gamma-CuTi by PBEsol -> a-axis length 3.077 angstrom, length of lattice vector c 5.839 angstrom [expt.: a = 3.108, c = 5.887 Å (diffraction)]
defective BaTiO₃ in the perovskite structure with 1 Ba vacancy and 2 Ti-site Nb per 8 f.u., most favorable arrangement found, cell and ions relaxed, space group Cm (No. 8), referred to pseudo-cubic axes a ≤ b ≤ c by LDA (remark: not checked against measurements) -> cell length a 3.951 angstrom, b-axis length 3.951 angstrom, length of lattice vector c 3.966 angstrom, Vf.u. 61.92 Å³, average bond angle at anions shared by neighboring octahedra 174.3 °, maximum deviation of the cell angles from 90° 0.2 °